Calculated properties

Task: estimate the DFT-PBEsol result for AlGa2PAs2 (space group Imm2).
Answer: lowest optical phonon at the zone centre (negative if imaginary) 76.50 cm⁻¹

Task: estimate the DFT-PBEsol result for TaV3O8 (space group No. 38) (+1% uniaxial strain along [010]).
Answer: magnetic moment 0.33 μB per atom

Q: What does DFT-PBEsol give for spinel MgIn2O4 (space group Fd-3m)?
A: The calculated smallest direct gap is 1.947 eV.

Q: What does RPBE give for TaNbWC3 (space group No. 189)?
A: The density of states within about 0.4 eV of the Fermi level is 0.470 states/eV per atom.

Task: estimate the HSE06@PBE result for CaPbHf2O6 (space group No. 25).
Answer: calculated smallest direct gap 4.688 eV

Task: estimate the DFT-PBEsol result for Cs2CuSbF6 (space group P4/mmm) (at 5 GPa).
Answer: lattice constant a 4.360 Å, lattice constant c 8.756 Å, density 5.638 g/cm³, mean distance to the nearest neighbour 2.310 Å, shortest distance from Cu to its first shell of neighbours 2.180 Å and longest distance from Cu to its first shell of neighbours 2.180 Å

Q: What does MACE-MPA-0 (machine-learned potential) give for Co2RuSi6 (space group No. 164)?
A: The elastic constant C44 is 46.85 GPa.

Task: estimate the DFT-PBEsol result for SrMnTiSe4 (space group No. 74).
Answer: formation energy -0.97 eV per atom

Task: estimate the DFT-PBE result for LiBiGe2P4 (space group I-4).
Answer: formation energy -0.05 eV per atom

Task: estimate the MACE-MPA-0 (machine-learned potential) result for Sn6O (space group No. 163).
Answer: formation energy -0.16 eV per atom

Task: estimate the DFT-PBEsol result for In4SbAs3 (space group No. 215) (+3% biaxial strain in the (001) plane) (remark: without LO-TO splitting).
Answer: highest zone-center phonon 197 cm⁻¹

Task: estimate the r2SCAN+D3(BJ)-ATM result for InAlZnO4 (space group R3m).
Answer: volume 11.1 Å³ per atom

Q: What does DFT-PBE give for In3AlO6 (space group No. 146) (remark: doubtful)?
A: The hole mass (harmonic mean over directions) is 1.748 m_e.

Task: estimate the HSEsol result for a sheet of SnMgO2 (+3% uniaxial strain along a shortest lattice vector) (remark: doubtful).
Answer: ionization energy 4.36 eV

Q: What does rigid-ion Morse (force field) give for NiO (space group Fm-3m) (-2% biaxial strain in the (110) plane)?
A: The volume is 9.0 Å³ per atom.
As measured, unstrained NiO (Fm-3m) has a volume of 9.11 Å³/atom (diffraction).

Task: estimate the DFT-PBE result for Cd2SSe (space group No. 156) (-4.5% biaxial strain in the (0001) plane) (remark: without LO-TO splitting).
Answer: highest zone-center phonon 265 cm⁻¹